DFT results

Within DFT (r2SCAN), Cd$_2$SSe (Cm) (Cm-type order, 44% pairs of dissimilar atoms) is found to have a lattice constant a of 15.69 Å, a lattice constant b of 4.255 Å, a lattice constant c of 10.12 Å, a density of 5.135 g/cm³, a mean distance to the nearest neighbour of 2.578 Å and a β of the conventional cell of 105.3 °. CoPt$_2$NiSi$_2$ (R3m) (at 6 gigapascals) was studied in DFT (r2SCAN), where its lattice constant a equals 4.050 Å, its lattice constant c equals 17.52 Å, its density equals 11.28 g/cm³, its mean distance to the nearest neighbour equals 2.296 Å, its shortest distance from Si to its first shell of neighbours equals 2.214 Å and its longest distance from Si to its first shell of neighbours equals 2.819 Å. Within DFT-PBEsol, a sheet of SnGeO4 (-0.8% uniaxial strain along a shortest lattice vector) is found to have a lattice constant a of 3.007 Å, a lattice constant b of 5.271 Å, a mean distance to the nearest neighbour of 1.962 Å, a height between the outermost atoms of 2.008 Å, a shortest distance from Sn to its first shell of neighbours of 2.060 Å and a longest distance from Sn to its first shell of neighbours of 2.092 Å. Experiment gives BaZn2As2 (Pnma) a = 10.01, b = 4.246, c = 10.91 Å (diffraction, on the paper's own axes). BaZn2As2 (Pnma) was studied in DFT (LDA), where its lattice constant a equals 9.734 Å, its lattice constant b equals 4.190 Å, its lattice constant c equals 10.65 Å, its density equals 6.392 g/cm³, its mean distance to the nearest neighbour equals 2.612 Å and its shortest distance from As to its first shell of neighbours equals 2.453 Å.